Calculated properties

Within MACE-MPA-0 (machine-learned potential), PdNiSi2 [Pmn2_1] is found to have a bulk elastic modulus of 159 GPa.
Al2Se2ClBr [Pmm2] was studied in PET-MAD-S 1.6+D3(BJ) (machine-learned potential), where its min. optical phonon freq. at Γ (imag. as negative) equals 87.44 1/cm.
Within RPBE, ordered Ba0.5Ca0.5SnO3 [Imm2] (remark: doubtful: it includes the strain energy of another functional's geometry) is found to have a ΔHf of -2.0 eV/atom.
Within DFT-r2SCAN, HfO2 [Pbcn] is found to have a computed direct band gap of 5.330 eV. Measurements on HfO2 (monoclinic, P21/c) find a smallest direct gap of 5.61 eV (powder, 300 K, diffuse reflectance).
BaHg2As2 [I4/mmm] (+1.2% uniaxial strain along [110]) was studied in DFT-PBEsol, where its a equals 4.566 Å, its length of lattice vector c equals 12.26 Å, its crystal density equals 8.944 g/cc, its avg. NN distance rNN equals 2.897 Å, its minimum first-shell distance around Hg equals 2.876 Å and its longest Hg bond length in the first coordination shell equals 3.250 Å.
ordered In0.5Ga0.5Se0.5Te0.5 [R3m] (-2% biaxial strain in the (0001) plane) was studied in DFT (LDA), where its min. optical phonon freq. at Γ (imag. as negative) equals 42.06 1/cm.
SnPbSi14 [P-42m] was studied in PET-OMat-S (machine-learned potential), where its G_Hill equals 47.39 GPa, its Young's modulus E in the Hill approximation equals 117.7 GPa, its C11 equals 122.7 GPa, its C12 equals 52.34 GPa, its C13 equals 52.72 GPa and its C33 equals 122.8 GPa.
CeB3C3 [R3m] was studied in DFT-r2SCAN (remark: doubtful: it includes the strain energy of another functional's geometry), where its ΔHf equals -0.2 eV/atom.
hcp Ir [P6_3/mmc] (-1% biaxial strain in the (0001) plane) was studied in MEAM (force field), where its total energy per atom referenced to zero strain equals 7.787 meV atom⁻¹ and its mean in-plane stress σ∥ (positive = tensile) equals -9.040 GPa.
Within DFT-r2SCAN, matlockite-type BaFCl (at 1 GPa) is found to have a harmonic average of the effective mass of holes over crystal directions of 1.539 m₀ and a melting point of 1318 K. Experiment gives BaFCl (PbFCl type, P4/nmm) at ambient pressure a melting point of 1281 K.
Within DFT-PBEsol, anatase TiO2 (+1% biaxial strain in the (001) plane) is found to have a total energy per atom referenced to zero strain of 1.976 meV atom⁻¹ and a mean in-plane stress σ∥ (positive = tensile) of 2.870 GPa.
Within DFT-HSE06, ScSbSeTe2 [P2_1/m] (-4.5% biaxial strain in the (001) plane) is found to have a computed direct band gap of 1.378 eV.